| compound | space group | case | functional | remark | volume [Å³ per atom] | measured |
|---|---|---|---|---|---|---|
| Cd2BiCl | R3m | - | PBEsol | - | 34.0 | - |
| hafnium metal (Hf) | Fm-3m | - | MACE-MPA-0 (machine-learned potential) | - | 22.2 | Hf (P63/mmc): volume 22.38 Å³/atom (diffraction) |
| HgGeO3 | R32 | - | PET-OMat-S (machine-learned potential) | - | 12.3 | - |
| B2NAs | C2/m | - | rev-vdW-DF2 | doubtful: the cells may differ in a second way, such as a distortion that only some of them made, so their differences needn't come from the stated change | 10.9 | - |
| Ga3AsSb2 | I-4m2 | - | PBE | - | 28.4 | - |
| Hf2ZrMoN4 | P4mm | at 4 GPa | PBE | - | 11.3 | - |
| LaScTa2O8 | Cm | -1.5% biaxial strain in the (001) plane | MACE-MPA-0+D3(BJ) (machine-learned potential) | - | 13.2 | - |
| GeSiO4 | Cmmm | at 6 GPa | PET-OMat-S (machine-learned potential) | - | 8.7 | - |
| SrC2N2S2 | C2/c | -1% biaxial strain in the (001) plane | PET-OMAD-S (machine-learned potential) | - | 18.3 | unstrained SrC2N2S2 (C2/c): volume 19.12 Å³/atom (diffraction) |
| InAgBr2 | R3m | at 1 GPa | PET-OMat-S (machine-learned potential) | - | 36.3 | - |
| Sn4SiGe3 | P3m1 | +1.5% biaxial strain in the (0001) plane | LDA | - | 27.5 | - |
| Co2NiSi6 | I4/mmm | - | r²SCAN | - | 12.6 | - |
| B2 ruthenium monoaluminide | Pm-3m | -2.4% biaxial strain in the (001) plane | PBEsol | - | 12.9 | unstrained RuAl (Pm-3m): volume 13.39 Å³/atom (diffraction) |
| PdAu4Cu3Sn4 | C2/m | - | r²SCAN+D3(BJ)-ATM | - | 18.1 | - |
| In2GaAsSb2 | Imm2 | +3.6% biaxial strain in the (010) plane | r²SCAN | - | 32.4 | - |
| Mg5ZnSe6 | P4/mmm | - | r²SCAN | - | 20.2 | - |
| GeSn3C6 | Cm | - | PET-MAD-S 1.6 (machine-learned potential) | - | 16.1 | - |
| HfTiGe2Si2 | F222 | - | PET-OMAD-S (machine-learned potential) | - | 15.7 | - |
| wurtzite magnesium telluride | - | -1.5% biaxial strain in the (0001) plane | PBE | - | 33.8 | unstrained MgTe (P63mc): volume 33.00 Å³/atom (diffraction) |
| KTiSSe | Pmm2 | - | PET-OMat-S (machine-learned potential) | - | 31.1 | - |
| NaCuO | P4/mmm | - | MACE-MPA-0 (machine-learned potential) | - | 15.0 | NaCuO (I4/m): volume 15.31 Å³/atom (diffraction) |
| Bi2Te2Se | R3m | - | PET-OMat-S+D3(BJ) (machine-learned potential) | - | 32.0 | - |
| vanadium(IV) oxide (VO2) | I4/m | - | PBE | - | 12.1 | VO2 (P21/c): volume 9.79 Å³/atom (diffraction) |
| CsCl-type PdMg | Pm-3m | - | EAM (force field) | - | 18.0 | volume 15.78 Å³/atom (diffraction) |
| zirconium sulfocarbide MAX phase | - | - | PBEsol | - | 15.1 | volume 15.12 Å³/atom (diffraction) |
| CoSi2 | I4/mmm | - | LDA | - | 11.5 | CoSi2 (Fm-3m): volume 12.87 Å³/atom (diffraction) |
| zinc-blende indium(III) antimonide | F-43m | -2% uniaxial strain along [001] | optB88-vdW | - | 36.6 | unstrained InSb (F-43m): volume 34.12 Å³/atom (diffraction) |
| In2AlPSb2 | P3m1 | - | PET-OMAD-S (machine-learned potential) | - | 29.5 | - |
| In5PAs2Sb2 | R3m | -3% biaxial strain in the (0001) plane | PBE | - | 30.3 | - |
| rock-salt sodium bromide | Fm-3m | at 8 GPa | PBE | - | 21.7 | NaBr (Fm-3m) at ambient pressure: volume 26.64 Å³/atom (diffraction) |
| Ba2SrTi3O9 | Pm | -2.4% biaxial strain in the (001) plane | MACE-MPA-0+D3(BJ) (machine-learned potential) | - | 12.6 | - |
| Nb2CN | R-3m | -2.25% biaxial strain in the (0001) plane | PBEsol | - | 10.5 | - |